Computed values

| Compound | Symmetry | System | Method | Remark | Result | experiment |
|---|---|---|---|---|---|---|
| FeCoNi$_2$B$_4$ | Pm | substitutional Mn on the Fe site, 1 of 4 replaced | RPBE | - | density of states within about 0.4 eV of the Fermi level 0.411 states/eV per atom | - |
| Hf$_6$AlSiC$_4$ | P-6m2 | - | DFT-PBEsol | - | density of states within about 0.4 eV of the Fermi level 0.256 states/eV per atom | - |
| WMoN2 | P3m1 | neutral Mo vacancy, 36-atom cell | DFT-PBEsol | - | density of states within about 0.4 eV of the Fermi level 0.548 states/eV per atom | - |
| Si$_2$CGe | P-4m2 | neutral Ge vacancy defect, simulation box of 32 atoms | DFT-PBEsol | - | density of states within about 0.4 eV of the Fermi level 0.162 states/eV per atom | - |
| HfTiC2 | Pmmn | Mn substituting for Ti, 1 in 8 | DFT-PBEsol | doubtful: a missing or small moment may come from starting with too little spin, or none | density of states within about 0.4 eV of the Fermi level 0.323 states/eV per atom | - |
| KFeF$_3$ (potassium iron trifluoride) | I4/mcm | neutral O interstitial, simulation box of 30 atoms | DFT-PBEsol | - | density of states within about 0.4 eV of the Fermi level 0.498 states/eV per atom; spin polarisation near the Fermi level -99.00 %; net spin moment of the cell 26 μB; largest spin moment on one atom 3.514 μB | - |
| TiMoC | P3m1 | neutral Mo-on-Ti antisite defect, simulation box of 27 atoms | DFT-PBEsol | - | density of states within about 0.4 eV of the Fermi level 0.549 states/eV per atom | - |
| Pt$_3$Ni$_5$Si$_8$ | Cm | - | DFT-r2SCAN | - | density of states within about 0.4 eV of the Fermi level 0.294 states/eV per atom | - |
| ordered Sr$_{0.5}$Ba$_{0.5}$NbO$_3$ | Fm-3m | neutral O vacancy defect, simulation box of 30 atoms | DFT-PBE | - | density of states within about 0.4 eV of the Fermi level 0.321 states/eV per atom | - |
| Cu2Sb | P4/nmm | neutral Cu-on-Sb antisite, 24-atom cell | DFT-PBE | - | density of states within about 0.4 eV of the Fermi level 0.334 states/eV per atom | - |
| ordered Hf$_{0.6}$Zr$_{0.4}$N | C2/m | neutral N interstitial, simulation box of 30 atoms | DFT (LDA) | - | density of states within about 0.4 eV of the Fermi level 0.263 states/eV per atom | - |
| Mo$_6$RuNi | Pm-3 | - | DFT-PBEsol | - | density of states within about 0.4 eV of the Fermi level 1.111 states/eV per atom | - |
| CaRh$_2$ | Fd-3m | substitutional Pt on the Rh site, 1 of 16 replaced | r2SCAN+rVV10 | - | density of states within about 0.4 eV of the Fermi level 0.847 states/eV per atom | - |
| ordered Hf$_{0.5}$Ti$_{0.5}$Si$_{0.5}$Ge$_{0.5}$ | Pm | - | rev-vdW-DF2 | - | density of states within about 0.4 eV of the Fermi level 0.361 states/eV per atom | - |
| SrAl2Si2 | P-3m1 | Ge substituting for Al, 1 in 12 | DFT-PBEsol | - | density of states within about 0.4 eV of the Fermi level 0.179 states/eV per atom | - |
| C15 ScNi$_2$ | - | neutral Sc vacancy defect, simulation box of 24 atoms | DFT-r2SCAN | - | density of states within about 0.4 eV of the Fermi level 0.839 states/eV per atom | - |
| PbSiGe$_2$ | R3m | substitutional Bi on the Pb site, 1 of 7 replaced | SCAN | - | density of states within about 0.4 eV of the Fermi level 0.178 states/eV per atom | - |
| In$_2$NAs | P-4m2 | neutral As vacancy defect, simulation box of 32 atoms | RPBE | doubtful | density of states within about 0.4 eV of the Fermi level 0.169 states/eV per atom | - |
| NbWS$_4$ | P-6m2 | neutral S vacancy defect (next to 3 Nb), simulation box of 24 atoms | DFT (LDA) | - | density of states within about 0.4 eV of the Fermi level 0.284 states/eV per atom | - |
| Ti$_3$S$_5$Se | - | nanosheet | DFT-PBEsol | - | density of states within about 0.4 eV of the Fermi level 0.206 states/eV per atom | - |
| Ag$_3$Cu$_3$Sn$_2$ | Pm | neutral Sn-on-Ag antisite defect (site 1 of 3), simulation box of 32 atoms | DFT-PBEsol | - | density of states within about 0.4 eV of the Fermi level 0.250 states/eV per atom | - |
| TaWS$_4$ | P-6m2 | substitutional Cl on the S site (next to 3 Ta), dopant: Cl, 25% | DFT (LDA) | doubtful: the average over energy may be far from the value at the Fermi level itself, and can even change the other way | density of states within about 0.4 eV of the Fermi level 0.030 states/eV per atom | - |
| Co (cobalt) | Fm-3m | - | WC | - | density of states within about 0.4 eV of the Fermi level 1.155 states/eV per atom; spin polarisation near the Fermi level -65.53 %; largest spin moment on one atom 1.700 μB | Co (cubic close-packed (fcc), nanocrystalline, Fm-3m): ordered moment 1.8 μB (film, 21.6 nm, for Co, 300 K, SQUID magnetometry) |
| TiCrC$_2$ | R-3m | - | DFT (LDA) | - | density of states within about 0.4 eV of the Fermi level 0.541 states/eV per atom | - |
| Ba$_2$CuHgS$_4$ | P4/mmm | neutral Cu vacancy defect, simulation box of 32 atoms | DFT-PBEsol | doubtful | density of states within about 0.4 eV of the Fermi level 0.187 states/eV per atom | - |
| WIrRu$_2$O$_8$ | P2/m | - | DFT-PBEsol | - | density of states within about 0.4 eV of the Fermi level 0.622 states/eV per atom | - |
| Nb | Im-3m | Mn substituting for Nb, 12.5% Mn | WC | - | density of states within about 0.4 eV of the Fermi level 1.103 states/eV per atom | - |
| RuO$_2$ (ruthenium oxide) | P4$_2$/mnm | substitutional Cl on the O site, dopant: Cl, 25% | DFT-PBEsol | doubtful: the average over energy may be far from the value at the Fermi level itself, and can even change the other way | density of states within about 0.4 eV of the Fermi level 0.544 states/eV per atom | - |
| Au$_4$Cu | R-3m | substitutional Pt on the Au site (next to 12 Au), 1 of 28 replaced | DFT-PBE | - | density of states within about 0.4 eV of the Fermi level 0.310 states/eV per atom | - |
| A15 Ti$_3$Ir | - | - | DFT-PBEsol | - | density of states within about 0.4 eV of the Fermi level 1.312 states/eV per atom | - |
| Co$_3$NiSi$_8$ | Pm-3m | substitutional Cu on the Co site, 1 of 6 replaced | DFT-PBE | - | density of states within about 0.4 eV of the Fermi level 0.201 states/eV per atom | - |
| TaCu | R-3m | neutral Cu-on-Ta antisite defect, simulation box of 32 atoms | PW91 | - | density of states within about 0.4 eV of the Fermi level 0.725 states/eV per atom | - |